## ZrGeO4 in Cmmm, orthorhombic
rSCAN results
theoretical smallest valence-to-conduction band gap at the same k-point: 1.925 eV

## CuPt-ordered GaP0.5As0.5, +3% uniaxial strain parallel to [0001]
HSE06@PBE results
theoretical smallest valence-to-conduction band gap at the same k-point: 1.184 eV
experiment: GaP0.5As0.5 (alloy, F-43m): smallest direct gap 2.04 eV (polycrystal, 1e+17 carriers per cm³, 300 K, electroreflectance)

## PbCdSeTe in R3m, -1.5% uniaxial strain along [11-20]
hybrid DFT (HSE06) results
theoretical smallest valence-to-conduction band gap at the same k-point: 1.353 eV

## w-BN in P6_3mc, hexagonal
HSEsol results
theoretical smallest valence-to-conduction band gap at the same k-point: 9.820 eV
experiment: BN (hexagonal layered, P63/mmc): smallest direct gap 6.36 eV (film, 300 K, photocurrent excitation spectroscopy)

## AlVO4 in I4_1/a, tetragonal
DFT (PBEsol) results
theoretical smallest valence-to-conduction band gap at the same k-point: 2.001 eV

## ordered W0.5Mo0.5O3 in P2_1, monoclinic
HSE06@PBE results
theoretical smallest valence-to-conduction band gap at the same k-point: 2.867 eV

## TiSiO4 in Cmmm, orthorhombic, biaxial ε∥ = -3%, (001) plane
DFT (r2SCAN) results
theoretical smallest valence-to-conduction band gap at the same k-point: 1.742 eV

## TiSiC2 in R3m, rhombohedral, +0.8% uniaxial strain parallel to [0001]
HSE06+D3(BJ) results
theoretical smallest valence-to-conduction band gap at the same k-point: 2.183 eV

## Si2CGe in I-42d, tetragonal, biaxial ε∥ = +2%, (001) plane
DFT (PBEsol) results
remark: doubtful: the gap is so narrow that the bands may be crossed or inverted
theoretical smallest valence-to-conduction band gap at the same k-point: 0.092 eV

## ordered Ga0.4Al0.6P0.8As0.2 in Imm2, orthorhombic
MS2 results
theoretical smallest valence-to-conduction band gap at the same k-point: 1.915 eV

## LiMg14BiO16 in P4/mmm, tetragonal, biaxial ε∥ = +2%, (001) plane
DFT (PBEsol) results
theoretical smallest valence-to-conduction band gap at the same k-point: 2.417 eV

## ordered Ba0.5Ca0.5FCl in R-3m, rhombohedral, using the BaSrF2Cl2 cell parameters
DFT (PBE) results
theoretical smallest valence-to-conduction band gap at the same k-point: 3.522 eV

## ordered In0.5Al0.5P0.5Sb0.5 in Pmm2, orthorhombic
hybrid DFT (HSE06) results
theoretical smallest valence-to-conduction band gap at the same k-point: 0.737 eV

## ordered Ge0.2Si0.8 in Cm, monoclinic, biaxial ε∥ = +1%, (100) plane
GFN1-xTB (tight binding) results
theoretical smallest valence-to-conduction band gap at the same k-point: 0.813 eV

## In2AlAsSb2 in P3m1, trigonal, biaxial ε∥ = +3%, (0001) plane
DFT (PBEsol) results
remark: doubtful: the gap is so narrow that the bands may be crossed or inverted
theoretical smallest valence-to-conduction band gap at the same k-point: 0.105 eV

## Ga3P2As in P3m1, trigonal, biaxial ε∥ = +0.8%, (0001) plane
GLLB-SC results
theoretical smallest valence-to-conduction band gap at the same k-point: 2.045 eV

## Pb3HfTi2O9 in Cmmm, orthorhombic
PBE0 results
theoretical smallest valence-to-conduction band gap at the same k-point: 4.124 eV

## rhombohedral LaAlO3 in R-3c, +1% biaxial strain in the (11-20) plane
HSE06@PBE results
theoretical smallest valence-to-conduction band gap at the same k-point: 5.391 eV
experiment: unstrained LaAlO3 (R-3c): band gap 5.6 eV (single crystal, optical measurement)

## YInN2 in P3m1, trigonal
GW (G0W0@PBE) results
theoretical smallest valence-to-conduction band gap at the same k-point: 1.176 eV

## MgBi2TiO6 in R-3, rhombohedral, biaxial ε∥ = +3%, (0001) plane
DFT (r2SCAN) results
theoretical smallest valence-to-conduction band gap at the same k-point: 3.009 eV

## In3P2Sb in Imm2, orthorhombic
DFT (r2SCAN) results
theoretical smallest valence-to-conduction band gap at the same k-point: 0.315 eV

## Al3AsSb2 in P3m1, trigonal, shear strain of +3% between the [0001] and [1-100] directions
r2SCAN+rVV10 results
theoretical smallest valence-to-conduction band gap at the same k-point: 0.775 eV

## ordered Hf0.5Zr0.5O2 in P-4m2, tetragonal, at 20 GPa
rSCAN results
theoretical smallest valence-to-conduction band gap at the same k-point: 4.961 eV

## SiO2 in I4_1/amd, tetragonal
DFT-LDA results
theoretical smallest valence-to-conduction band gap at the same k-point: 6.319 eV
experiment: SiO2 (P42/mnm): optical gap 8.75 eV (single crystal, 290 K, optical absorption threshold)